Computed values

PBE0 run on 2H-tin disulfide, under biaxial strain of +1.6% in the (0001) plane, other dimensions fixed finished: calculated band gap = 2.58 eV [experimental value: unstrained SnS2 (2H polytype, hexagonal layered, P-3m1): band gap = 2.25 eV (single crystal, 300 K, FTIR optical absorption)]
HSE06 run on trigonal GaAlBN₃ (space group P-3m1, No. 164) finished: calculated band gap = 2.68 eV
PBE0@PBE run on trigonal SrMg₂Bi₂ (space group P-3m1, No. 164), +1.2% strain applied along the [11-20] axis finished: calculated band gap = 1.68 eV
HSE06@PBE run on triclinic Ba₄Hf₃ZrS₁₂ (space group P-1, No. 2), -2% strain applied along the [001] axis finished: calculated band gap = 2.16 eV